First-principles data

## AgMnCl4 (P21/c)
r2SCAN+U+rVV10 results
largest local moment: 4.26 Bohr magnetons
saturation magnetic polarisation Js: 0.35 T
Fermi-level spin polarization magnitude: 88 %
energy change from FM to the most stable non-FM ordering: 22.3 meV per magnetic atom

## LiFe(TeO3)2 (P3, trigonal)
r2SCAN+U results
largest local moment: 4.00 Bohr magnetons
saturation magnetic polarisation Js: 0.00 T
energy change from FM to the most stable non-FM ordering: -6 meV per magnetic atom

## O3-type NaCrS2 (R-3m)
DFT (PBE) results
largest local moment: 2.67 Bohr magnetons
saturation magnetic polarisation Js: 0.00 T
energy change from FM to the most stable non-FM ordering: -4 meV per magnetic atom
experiment: ordered moment 2.48 μB (for Cr, powder neutron diffraction)

## UGa2 (P6/mmm, hexagonal)
r2SCAN meta-GGA results
largest local moment: 2.56 Bohr magnetons
saturation magnetic polarisation Js: 0.00 T
Fermi-level spin polarization magnitude: 0.0 %
energy change from FM to the most stable non-FM ordering: -93 meV per magnetic atom
experiment: ordered moment 3 μB (for U, give or take 0.2, by neutron diffraction, on a powder), saturation moment per atom 0.98 μB (single crystal, 2 K, SQUID magnetometry)

## Co2WSi (Cm, monoclinic)
r2SCAN meta-GGA results
largest local moment: 1.72 Bohr magnetons
saturation magnetic polarisation Js: 0.26 T
Fermi-level spin polarization magnitude: 10 %
energy change from FM to the most stable non-FM ordering: 297 meV per magnetic atom

## LiNiAc2O6 (Fm-3m, cubic)
r2SCAN meta-GGA results
largest local moment: 0.15 Bohr magnetons
saturation magnetic polarisation Js: 0.10 T
Fermi-level spin polarization magnitude: 97 %
energy change from FM to the most stable non-FM ordering: 5 meV per magnetic atom

## TaRu3 (Fm-3m, cubic)
r2SCAN meta-GGA results
largest local moment: 1.87 Bohr magnetons
saturation magnetic polarisation Js: 0.75 T
Fermi-level spin polarization magnitude: 9 %
energy change from FM to the most stable non-FM ordering: 94 meV per magnetic atom

## Ruddlesden-Popper K3Mn2F7
r2SCAN meta-GGA results
largest local moment: 4.18 Bohr magnetons
saturation magnetic polarisation Js: 0.00 T
energy change from FM to the most stable non-FM ordering: -44 meV per magnetic atom

## KMnMoF6 (F-43m, cubic)
r2SCAN meta-GGA results
largest local moment: 4.21 Bohr magnetons
saturation magnetic polarisation Js: 0.16 T
energy change from FM to the most stable non-FM ordering: -11.7 meV per magnetic atom

## Ni3HfB2O8 (P21/c, monoclinic)
r2SCAN+U results
largest local moment: 1.70 Bohr magnetons
saturation magnetic polarisation Js: 0.00 T
energy change from FM to the most stable non-FM ordering: -5 meV per magnetic atom

## CrHS2 (R3m)
DFT (PBE) results
largest local moment: 2.58 Bohr magnetons
saturation magnetic polarisation Js: 0.00 T
energy change from FM to the most stable non-FM ordering: -7 meV per magnetic atom

## ScFe3Co2 (P6/mmm, hexagonal)
DFT (PBE) results
largest local moment: 2.33 Bohr magnetons
saturation magnetic polarisation Js: 1.36 T
Fermi-level spin polarization magnitude: 49 %
energy change from FM to the most stable non-FM ordering: 72.5 meV per magnetic atom

## NaBiCu2O4 (Imm2, orthorhombic)
r2SCAN meta-GGA results
largest local moment: 0.49 Bohr magnetons
saturation magnetic polarisation Js: 0.00 T
energy change from FM to the most stable non-FM ordering: -66 meV per magnetic atom

## Li2VBeH6 (P21, monoclinic)
r2SCAN meta-GGA results
largest local moment: 1.65 Bohr magnetons
saturation magnetic polarisation Js: 0.00 T
energy change from FM to the most stable non-FM ordering: -105.9 meV per magnetic atom

## LuCrSe3 (R3c, rhombohedral)
r2SCAN+rVV10 results
largest local moment: 2.95 Bohr magnetons
saturation magnetic polarisation Js: 0.30 T
energy change from FM to the most stable non-FM ordering: 12 meV per magnetic atom

## Sr2CuCoO4 (Pmmm, orthorhombic)
r2SCAN meta-GGA results
largest local moment: 2.26 Bohr magnetons
saturation magnetic polarisation Js: 0.00 T

## Fe3PtC (Pm-3m, cubic)
r2SCAN meta-GGA results
largest local moment: 2.66 Bohr magnetons
saturation magnetic polarisation Js: 1.77 T
Fermi-level spin polarization magnitude: 59 %
energy change from FM to the most stable non-FM ordering: 22 meV per magnetic atom

## CsNaCoO3 (P21, monoclinic)
r2SCAN+rVV10 results
largest local moment: 2.78 Bohr magnetons
saturation magnetic polarisation Js: 0.00 T
energy change from FM to the most stable non-FM ordering: -276 meV per magnetic atom

## FeOsCl8 (Immm)
HSE06 hybrid DFT results
largest local moment: 3.92 Bohr magnetons
saturation magnetic polarisation Js: 0.00 T

## KCo2F6 (F-43m, cubic)
r2SCAN+U results
largest local moment: 3.12 Bohr magnetons
saturation magnetic polarisation Js: 0.09 T
energy change from FM to the most stable non-FM ordering: -115 meV per magnetic atom

## MnSO4 (I-4)
r2SCAN+U results
largest local moment: 4.12 Bohr magnetons
saturation magnetic polarisation Js: 0.00 T
energy change from FM to the most stable non-FM ordering: -3 meV per magnetic atom
experiment: MnSO4 (Cmcm): ordered moment 4.8 μB (for Mn, 4.2 K, neutron powder diffraction)

## MnCo3C (Pm-3m, cubic)
r2SCAN meta-GGA results
largest local moment: 3.89 Bohr magnetons
saturation magnetic polarisation Js: 1.70 T
Fermi-level spin polarization magnitude: 56 %
energy change from FM to the most stable non-FM ordering: 71 meV per magnetic atom

## W4Co3 (P6/mmm, hexagonal)
r2SCAN meta-GGA results
largest local moment: 1.08 Bohr magnetons
saturation magnetic polarisation Js: 0.00 T
Fermi-level spin polarization magnitude: 0.0 %
energy change from FM to the most stable non-FM ordering: -11 meV per magnetic atom

## CuSnF6 (P-1)
r2SCAN meta-GGA results
largest local moment: 0.80 Bohr magnetons
saturation magnetic polarisation Js: 0.00 T
energy change from FM to the most stable non-FM ordering: -1 meV per magnetic atom